{"formula": "chalcopyrite AlCuTe2", "case": "Mo-for-Cu substitution, 1 in 8", "xc": "DFT-r2SCAN", "length of lattice vector a [Å]": 6.074, "length of lattice vector c [Å]": 12.03}
{"formula": "Zn5Mg3S7Se", "sg": "P3m1, No. 156", "xc": "DFT-r2SCAN", "length of lattice vector a [Å]": 3.902, "length of lattice vector c [Å]": 25.54}
{"formula": "Sn3Ge11Si2", "sg": "P3m1", "case": "In substituting for Sn (site 1 of 3), 1 in 9", "xc": "DFT-r2SCAN", "length of lattice vector a [Å]": 4.087, "length of lattice vector c [Å]": 27.11, "change in cell volume per atom [%]": -0.492}
{"formula": "Pt3La2As", "sg": "Fmmm, No. 69", "xc": "DFT-r2SCAN", "length of lattice vector a [Å]": 8.073, "cell length b [Å]": 8.839, "length of lattice vector c [Å]": 15.33}
{"formula": "Hf2SnS5Te", "sg": "P3m1", "xc": "r2SCAN+D3(BJ)", "length of lattice vector a [Å]": 3.688, "length of lattice vector c [Å]": 18.22}
{"formula": "Al3Ga4Ba", "sg": "P4/mmm, No. 123", "case": "Hg-for-Al substitution (8-fold site), 1 in 12", "xc": "DFT-r2SCAN", "length of lattice vector a [Å]": 4.721, "length of lattice vector c [Å]": 7.812, "avg. dopant–NN distance (8 neighbors) [Å]": 2.766, "change in cell volume per atom [%]": 0.915}
{"formula": "VNi2PO7", "sg": "Cm, No. 8", "case": "Cr-for-Ni substitution, 1 in 6", "xc": "DFT-HSE06", "length of lattice vector a [Å]": 6.441, "cell length b [Å]": 8.314, "length of lattice vector c [Å]": 4.699, "avg. dopant–NN distance (6 neighbors) [Å]": 1.998, "change in cell volume per atom [%]": 0.211}
{"formula": "fluorite-type NiSi2", "case": "Bi-for-Ni substitution, 1 in 16", "xc": "DFT-r2SCAN", "length of lattice vector a [Å]": 5.480, "avg. dopant–NN distance (8 neighbors) [Å]": 2.733, "change in cell volume per atom [%]": 5.716}
{"formula": "PdHfSi", "sg": "Pnma, No. 62", "experiment": "a = 6.57, b = 3.874, c = 7.565 Å (diffraction, on the paper's own axes)", "xc": "DFT-r2SCAN", "length of lattice vector a [Å]": 6.578, "cell length b [Å]": 3.864, "length of lattice vector c [Å]": 7.565}
{"formula": "TaTlF6", "sg": "Fm-3m, No. 225", "case": "Zr-for-Ta substitution, 1 in 4", "xc": "DFT-PBEsol", "length of lattice vector a [Å]": 9.046, "avg. dopant–NN distance (6 neighbors) [Å]": 2.013, "change in cell volume per atom [%]": -11.08}
{"formula": "Sc6SbAs3S2", "sg": "P-1, No. 2", "xc": "DFT-r2SCAN", "length of lattice vector a [Å]": 3.864, "cell length b [Å]": 7.752, "length of lattice vector c [Å]": 8.630}
{"formula": "Tl4LiF5", "sg": "I4/m, No. 87", "xc": "DFT-PBEsol", "length of lattice vector a [Å]": 9.513, "length of lattice vector c [Å]": 3.912}
{"formula": "Ga2CuInO4", "sg": "P-1, No. 2", "case": "S-for-O substitution (site 2 of 4), 1 in 16", "xc": "DFT-r2SCAN", "length of lattice vector a [Å]": 2.970, "cell length b [Å]": 5.216, "length of lattice vector c [Å]": 13.00, "avg. dopant–NN distance (4 neighbors) [Å]": 2.360, "change in cell volume per atom [%]": 3.718}
{"formula": "Bi2La3Te", "sg": "Immm, No. 71", "xc": "DFT-r2SCAN", "length of lattice vector a [Å]": 4.677, "cell length b [Å]": 6.604, "length of lattice vector c [Å]": 14.01}
{"formula": "Ge7S2Se3Te2", "sg": "Cm, No. 8", "case": "As-for-Te substitution (site 2 of 2), 1 in 6", "xc": "DFT-r2SCAN", "length of lattice vector a [Å]": 7.775, "cell length b [Å]": 3.898, "length of lattice vector c [Å]": 22.57, "avg. dopant–NN distance (6 neighbors) [Å]": 2.838, "change in cell volume per atom [%]": -0.927}
{"formula": "Ga4Nb2Ti", "sg": "I4/mmm, No. 139", "xc": "DFT-r2SCAN", "length of lattice vector a [Å]": 6.487, "length of lattice vector c [Å]": 5.535}
{"formula": "Fe4Zn3", "case": "(001) film, about 10 Å thick ({100} on the underlying cubic axes)", "xc": "DFT-PBEsol", "length of lattice vector a [Å]": 2.892, "mean nearest-neighbour distance [Å]": 2.430, "z_max − z_min of the atomic positions [Å]": 8.206}
{"formula": "TaBa2N3", "sg": "C2/c, No. 15", "case": "As-for-N substitution (site 1 of 4), 1 in 12", "xc": "DFT-HSE06", "length of lattice vector a [Å]": 6.562, "cell length b [Å]": 11.71, "length of lattice vector c [Å]": 13.62, "avg. dopant–NN distance (2 neighbors) [Å]": 2.466, "change in cell volume per atom [%]": 7.742}
{"formula": "SnHf2Se6", "sg": "P-31m, No. 162", "xc": "HSE06+D3", "length of lattice vector a [Å]": 6.530, "length of lattice vector c [Å]": 6.401, "volumetric mass density [g/cm3]": 6.670, "mean nearest-neighbour distance [Å]": 2.673, "average spacing between adjacent layers [Å]": 6.401}
{"formula": "Cu2CaGeS4", "sg": "I-42m, No. 121", "xc": "DFT-r2SCAN", "length of lattice vector a [Å]": 5.885, "length of lattice vector c [Å]": 9.429}
{"formula": "NbTaN2", "sg": "P-3m1, No. 164", "case": "S-for-N substitution, 5.56% S", "xc": "DFT-r2SCAN", "length of lattice vector a [Å]": 2.941, "length of lattice vector c [Å]": 5.919, "avg. dopant–NN distance (6 neighbors) [Å]": 2.381, "change in cell volume per atom [%]": 2.382}
{"formula": "CoAgF4", "sg": "P2/m, No. 10", "xc": "DFT-PBEsol", "length of lattice vector a [Å]": 5.084, "cell length b [Å]": 3.116, "length of lattice vector c [Å]": 5.117}
{"formula": "In2Ni4Ir2C", "sg": "P4/mmm, No. 123", "xc": "DFT-r2SCAN", "length of lattice vector a [Å]": 3.950, "length of lattice vector c [Å]": 7.411}
{"formula": "ScAuIn", "sg": "P-62m", "xc": "DFT-r2SCAN", "length of lattice vector a [Å]": 7.640, "length of lattice vector c [Å]": 3.632}